Computed values

Compound & Space group & Case & Method & Remark & Result & observed \\
\hline
BaTiF$_{6}$ (barium fluorotitanate) & R$\bar{3}$m & - & HSE06 & - & computed band gap 6.62 eV & - \\
GeSe2 & I-42d & - & LDA & doubtful: it relaxed to a cell whose proportions differ from the given one's by over 8% & V/N 25.2 Å3/atom & - \\
TaNb$_{11}$ & Immm & (010) in-plane biaxial strain of +0.5% & r2SCAN & - & computed band gap 0.00 eV & - \\
SnZrS$_{3}$Te & P3m1 & - & LDA & - & N(E) within ~0.2 eV of E$_{F}$ 0.322 states/eV per atom & - \\
Mg$_{6}$TiSe$_{8}$ & Fm$\bar{3}$m & - & SevenNet-l3i5 (machine-learned potential) & - & Hill-averaged shear modulus G$_{H}$ 27.01 GPa; Young's modulus E in the Hill approximation 69.24 GPa; elastic stiffness coefficient c$_{11}$ 89.51 GPa; elastic stiffness coefficient c$_{12}$ 34.60 GPa; elastic stiffness coefficient c$_{44}$ 26.71 GPa; isotropic Poisson ratio (VRH) 0.282 & - \\
monoclinic indium orthotantalate & - & -3% [100] uniaxial strain & PBEsol & - & static ε$_{r}$ 17.7 & - \\
Sc$_{3}$MoHf$_{3}$N$_{8}$ & R$\bar{3}$m & - & PBEsol+DMFT & - & maximum PM-phase persistent d-shell moment 0.436 Bohr magnetons; max. d-shell μ$_{inst}$ 1.748 Bohr magnetons; effective mass enhancement 1.202 & - \\
CaIn2Sb & P4/mmm & - & PBEsol & - & V/N 25.7 Å3/atom & - \\
PbSnSe$_{2}$ & Amm2 & - & rev-vdW-DF2 & - & V/N 27.7 Å3/atom & - \\
CaIrPb$_{2}$ & Cmcm & +2% biaxial strain in (001), no Poisson relaxation & SG4 & - & N(E) within ~0.2 eV of E$_{F}$ 0.540 states/eV per atom & - \\
MnRhCl6 & C2 & spins up-up-down & HSE06 & - & computed band gap 1.40 eV & - \\
t-hafnium(IV) oxide & - & uniaxially strained by +1.6% along [110], zero transverse strain & HSE06+BSE & - & n at 589 nm including e–h interaction 2.299 & unstrained HfO2 (phase not stated): refractive index = 1.95 (infrared) \\
HfW$_{2}$Sn & P2$_{1}$/m & - & TM & - & formation energy -0.05 eV atom⁻¹ & - \\
antiperovskite Ba$_{3}$SnO & Pm$\bar{3}$m & - & r2SCAN & - & V/N 32.6 Å3/atom & volume = 32.34 Å³/atom (diffraction) \\
KLiTlAs & R3m & - & PET-OMAD-S (machine-learned potential) & - & Hill-averaged shear modulus G$_{H}$ 12.13 GPa; Young's modulus E in the Hill approximation 30.50 GPa; elastic stiffness coefficient c$_{11}$ 45.31 GPa; elastic stiffness coefficient c$_{12}$ 15.80 GPa; elastic stiffness coefficient c$_{13}$ 9.83 GPa; elastic stiffness coefficient c$_{33}$ 31.54 GPa & - \\
RbKNaP & P6$_{3}$mc & - & PBEsol & - & bulk modulus B 17 GPa & - \\
Ca$_{2}$AuGe$_{2}$ & C2/m & - & r2SCAN & - & ⟨d$_{NN}$⟩ (Au site, 4-fold coordination) 2.728 Å & - \\
Bi$_{3}$SbSe$_{2}$Te$_{4}$ & Pm & (010) in-plane biaxial strain of +1% & GFN1-xTB (tight binding) & - & V/N 29.1 Å3/atom & - \\
Cr$_{2}$Nb$_{2}$C$_{3}$ & C2/m & - & MACE-MPA-0 (machine-learned potential) & - & formation energy -0.39 eV atom⁻¹ & - \\
Ba$_{2}$CoNiN$_{2}$ & Pmmm & - & PBEsol & - & formation energy -0.48 eV atom⁻¹ & - \\
YC (yttrium monocarbide) & P$\bar{6}$m2 & - & r²SCAN+SOC & - & computed band gap 0.00 eV & - \\
Sb$_{2}$Te$_{3}$ (diantimony tritelluride) & R$\bar{3}$m & (10$\bar{1}$0) in-plane biaxial strain of +0.75% & OFR2 & - & N(E) within ~0.2 eV of E$_{F}$ 0.278 states/eV per atom & - \\
ZnMoN$_{2}$ & P3m1 & - & LDA & - & N(E) within ~0.4 eV of E$_{F}$ 0.489 states/eV per atom & - \\
ScRhNiSn & I-4m2 & on the lattice of ScRhPtSn & BEEF-vdW & - & ⟨v$_{F}$⟩ 1.989 10⁵ m/s; highest spin magnetic moment among all atomic sites 0.000 Bohr magnetons & - \\